DFT results

MACE-MPA-0 (machine-learned potential) gives Mg<sub>2</sub>H<sub>2</sub>SiO<sub>5</sub> [Imm2, No. 44] a G<sub>VRH</sub> of 26.66 GPa, a Young's modulus (Voigt–Reuss–Hill average) of 70.84 GPa, a ν (Hill average) of 0.329, a longitudinal wave velocity of the polycrystalline aggregate of 6.907 km s⁻¹, a transverse sound velocity v<sub>t</sub> of the polycrystalline aggregate of 3.490 km s⁻¹ and a θ<sub>D</sub> from elastic constants of 508.2 K.

PET-OMat-S (machine-learned potential) predicts that ordered W<sub>0.25</sub>Mo<sub>0.75</sub>N [P-3m1, No. 164] has a G<sub>VRH</sub> of 209.0 GPa, a Young's modulus (Voigt–Reuss–Hill average) of 524.7 GPa and a total energy with respect to the P-6m2-ordered phase of -46.19 meV atom⁻¹.

MACE-MPA-0 (machine-learned potential) predicts that Ta2V3CN4 [P3m1] has a G<sub>VRH</sub> of 87.23 GPa, a Young's modulus (Voigt–Reuss–Hill average) of 236.1 GPa, a single-crystal elastic constant C11 of 458.6 GPa, a single-crystal elastic constant C12 of 200.9 GPa, a single-crystal elastic constant C13 of 147.7 GPa and a single-crystal elastic constant C33 of 507.0 GPa.

DFT (LDA) gives rutile germanium(IV) oxide a G<sub>VRH</sub> of 142.6 GPa, a Young's modulus (Voigt–Reuss–Hill average) of 359.9 GPa, a single-crystal elastic constant C11 of 325.2 GPa, a single-crystal elastic constant C12 of 196.0 GPa and a single-crystal elastic constant C13 of 178.3 GPa. When GeO2 (P42/mnm) is measured, the shear modulus is 150 GPa (tetragonal, isotropic average), the Young's modulus is 378 GPa (tetragonal, isotropic average), the C11 is 337.2 GPa (single crystal, ultrasonics), the C12 is 188.2 GPa (rutile structure, 298 K) and the C13 is 187.4 GPa (single crystal, ultrasonics).

DFT-r2SCAN predicts that wurtzite cadmium(II) telluride [P6<sub>3</sub>mc, No. 186] (hexagonal wurtzite as starting point) has a G<sub>VRH</sub> of 13.64 GPa, a Young's modulus (Voigt–Reuss–Hill average) of 36.79 GPa, a single-crystal elastic constant C11 of 59.72 GPa, a single-crystal elastic constant C12 of 33.33 GPa and a single-crystal elastic constant C13 of 27.07 GPa. In the lab, CdTe (F-43m) shows a shear modulus of 14 GPa (polycrystal, 298 K) and a Young's modulus of 35.9 GPa (ceramic, 298 K, hot pressed).

PET-MAD-S 1.6 (machine-learned potential) predicts that ordered HfTa<sub>0.5</sub>Nb<sub>0.5</sub>C<sub>2</sub> [Imma, No. 74] (ordering with Imma symmetry, 62% of pairs unlike) has a G<sub>VRH</sub> of 166.8 GPa, a Young's modulus (Voigt–Reuss–Hill average) of 408.8 GPa, a maximum phonon frequency at Γ (simulation cell) of 709.8 1/cm, a total energy with respect to the P2/m-ordered phase of 5.460 meV atom⁻¹, a ν (Hill average) of 0.225 and a longitudinal wave velocity of the polycrystalline aggregate of 6.255 km s⁻¹.

PET-MAD-S 1.6 (machine-learned potential) gives L12 ScPd<sub>3</sub> (using the LuPd<sub>3</sub> cell parameters) a G<sub>VRH</sub> of 46.25 GPa, a Young's modulus (Voigt–Reuss–Hill average) of 120.3 GPa, a single-crystal elastic constant C11 of 149.9 GPa, a single-crystal elastic constant C12 of 75.34 GPa, a single-crystal elastic constant C44 of 53.44 GPa and a ν (Hill average) of 0.300.

PET-MAD-S 1.6+D3(BJ) (machine-learned potential) gives BaPbF<sub>4</sub> [P4/nmm, No. 129] a G<sub>VRH</sub> of 16.23 GPa, a Young's modulus (Voigt–Reuss–Hill average) of 41.34 GPa, a single-crystal elastic constant C11 of 102.7 GPa, a single-crystal elastic constant C12 of 0.80 GPa, a single-crystal elastic constant C13 of 23.87 GPa and a single-crystal elastic constant C33 of 24.52 GPa.

Stillinger-Weber (force field) predicts that ordered HgSe<sub>0.5</sub>S<sub>0.5</sub> [P-4m2, No. 115] has a G<sub>VRH</sub> of 21.27 GPa, a Young's modulus (Voigt–Reuss–Hill average) of 56.99 GPa, a single-crystal elastic constant C11 of 90.49 GPa, a single-crystal elastic constant C12 of 38.98 GPa, a single-crystal elastic constant C13 of 48.65 GPa and a single-crystal elastic constant C33 of 80.33 GPa.

MACE-MPA-0 (machine-learned potential) predicts that Fe<sub>2</sub>CoNiB<sub>4</sub> [Pm, No. 6] has a G<sub>VRH</sub> of 124.9 GPa, a Young's modulus (Voigt–Reuss–Hill average) of 322.2 GPa, a ν (Hill average) of 0.290, a longitudinal wave velocity of the polycrystalline aggregate of 7.642 km s⁻¹, a transverse sound velocity v<sub>t</sub> of the polycrystalline aggregate of 4.157 km s⁻¹ and a θ<sub>D</sub> from elastic constants of 695.3 K.

DFT-PBEsol predicts that Ge4SeSTe2 [P2/m] has a G<sub>VRH</sub> of 46.66 GPa, a Young's modulus (Voigt–Reuss–Hill average) of 111.8 GPa, a ν (Hill average) of 0.199, a longitudinal wave velocity of the polycrystalline aggregate of 4.563 km s⁻¹, a transverse sound velocity v<sub>t</sub> of the polycrystalline aggregate of 2.799 km s⁻¹ and a θ<sub>D</sub> from elastic constants of 324.0 K.

DFT-PBEsol predicts that ordered Ba<sub>0.5</sub>Ca<sub>0.5</sub>F<sub>2</sub> [R-3m, No. 166] has a G<sub>VRH</sub> of 25.43 GPa, a Young's modulus (Voigt–Reuss–Hill average) of 68.16 GPa, a single-crystal elastic constant C11 of 94.11 GPa, a single-crystal elastic constant C12 of 59.16 GPa and a single-crystal elastic constant C13 of 54.20 GPa.

PET-MAD-S 1.6 (machine-learned potential) gives VTi<sub>3</sub>Si<sub>8</sub> [Amm2, No. 38] a G<sub>VRH</sub> of 102.6 GPa, a Young's modulus (Voigt–Reuss–Hill average) of 245.5 GPa, a ν (Hill average) of 0.196, a longitudinal wave velocity of the polycrystalline aggregate of 8.018 km s⁻¹, a transverse sound velocity v<sub>t</sub> of the polycrystalline aggregate of 4.929 km s⁻¹ and a θ<sub>D</sub> from elastic constants of 676.2 K.

DFT-PBEsol predicts that FeTeSe [Pmn2<sub>1</sub>, No. 31] has a G<sub>VRH</sub> of 88.79 GPa and a Young's modulus (Voigt–Reuss–Hill average) of 214.5 GPa.

PET-OMAD-S (machine-learned potential) predicts that Sn2GeSi [P3m1] has a G<sub>VRH</sub> of 26.67 GPa, a Young's modulus (Voigt–Reuss–Hill average) of 68.46 GPa, a single-crystal elastic constant C11 of 91.00 GPa, a single-crystal elastic constant C12 of 38.68 GPa, a single-crystal elastic constant C13 of 29.46 GPa and a single-crystal elastic constant C33 of 97.50 GPa.

MACE-MPA-0 (machine-learned potential) predicts that Li<sub>9</sub>Pb<sub>4</sub> [P6<sub>3</sub>/mmc, No. 194] has a G<sub>VRH</sub> of 11.27 GPa, a Young's modulus (Voigt–Reuss–Hill average) of 29.25 GPa, a single-crystal elastic constant C11 of 41.37 GPa, a single-crystal elastic constant C12 of 22.34 GPa, a single-crystal elastic constant C13 of 7.44 GPa and a single-crystal elastic constant C33 of 59.67 GPa.

PET-OMat-S (machine-learned potential) gives HCoS<sub>2</sub> [Cmcm, No. 63] a G<sub>VRH</sub> of 34.84 GPa, a Young's modulus (Voigt–Reuss–Hill average) of 93.18 GPa, a ν (Hill average) of 0.337, a longitudinal wave velocity of the polycrystalline aggregate of 6.211 km s⁻¹, a transverse sound velocity v<sub>t</sub> of the polycrystalline aggregate of 3.078 km s⁻¹ and a θ<sub>D</sub> from elastic constants of 426.7 K.

GFN1-xTB (tight binding) gives Al<sub>3</sub>PAs<sub>2</sub> [P6<sub>3</sub>mc, No. 186] a G<sub>VRH</sub> of 31.00 GPa, a Young's modulus (Voigt–Reuss–Hill average) of 80.76 GPa, a single-crystal elastic constant C11 of 113.4 GPa, a single-crystal elastic constant C12 of 52.40 GPa, a single-crystal elastic constant C13 of 36.11 GPa and a single-crystal elastic constant C33 of 137.2 GPa.

PET-OMat-S (machine-learned potential) gives ordered MgS<sub>0.4</sub>Se<sub>0.6</sub> [I-4m2, No. 119] a G<sub>VRH</sub> of 16.60 GPa, a Young's modulus (Voigt–Reuss–Hill average) of 44.73 GPa, a single-crystal elastic constant C11 of 76.39 GPa, a single-crystal elastic constant C12 of 28.74 GPa, a single-crystal elastic constant C13 of 42.44 GPa and a single-crystal elastic constant C33 of 60.96 GPa.

SevenNet-0 (machine-learned potential) predicts that cubic zirconium(III) nitride has a G<sub>VRH</sub> of 102.2 GPa, a Young's modulus (Voigt–Reuss–Hill average) of 271.4 GPa, a single-crystal elastic constant C11 of 467.1 GPa, a single-crystal elastic constant C12 of 160.5 GPa, a single-crystal elastic constant C44 of 77.50 GPa and a ν (Hill average) of 0.328. As measured, it has a shear modulus of 159 GPa (NaCl type), a Young's modulus of 510 GPa (fcc), a C11 of 471 GPa (295 K, neutron scattering), a C12 of 88 GPa (rock salt), a C44 of 138 GPa (rock salt) and a Poisson's ratio of 0.25.

MACE-MPA-0 (machine-learned potential) predicts that AuAg<sub>9</sub>InSn [Pm, No. 6] has a G<sub>VRH</sub> of 19.42 GPa, a Young's modulus (Voigt–Reuss–Hill average) of 53.55 GPa, a ν (Hill average) of 0.379, a longitudinal wave velocity of the polycrystalline aggregate of 3.109 km s⁻¹, a transverse sound velocity v<sub>t</sub> of the polycrystalline aggregate of 1.373 km s⁻¹ and a θ<sub>D</sub> from elastic constants of 173.4 K.

PET-OMAD-S (machine-learned potential) gives LiAgS<sub>2</sub> [Pnnm, No. 58] a G<sub>VRH</sub> of 16.26 GPa, a Young's modulus (Voigt–Reuss–Hill average) of 42.97 GPa, a ν (Hill average) of 0.322, a longitudinal wave velocity of the polycrystalline aggregate of 3.820 km s⁻¹, a transverse sound velocity v<sub>t</sub> of the polycrystalline aggregate of 1.959 km s⁻¹ and a θ<sub>D</sub> from elastic constants of 251.5 K.

DFT-PBEsol predicts that 4H-Si [P63/mmc] has a G<sub>VRH</sub> of 60.82 GPa, a Young's modulus (Voigt–Reuss–Hill average) of 150.1 GPa, a single-crystal elastic constant C11 of 183.7 GPa, a single-crystal elastic constant C12 of 56.03 GPa and a single-crystal elastic constant C13 of 40.99 GPa. In the lab, Si (Fd-3m) shows a shear modulus of 64.1 GPa. In the lab, Si (diamond, Fd-3m) shows a Young's modulus of 160 GPa.

SevenNet-l3i5 (machine-learned potential) predicts that MoFe<sub>2</sub>Al [Fm-3m, No. 225] (using the CrFe<sub>2</sub>Al cell parameters) has a G<sub>VRH</sub> of 64.70 GPa, a Young's modulus (Voigt–Reuss–Hill average) of 180.7 GPa, a single-crystal elastic constant C11 of 349.5 GPa, a single-crystal elastic constant C12 of 261.2 GPa, a single-crystal elastic constant C44 of 83.63 GPa and a ν (Hill average) of 0.396.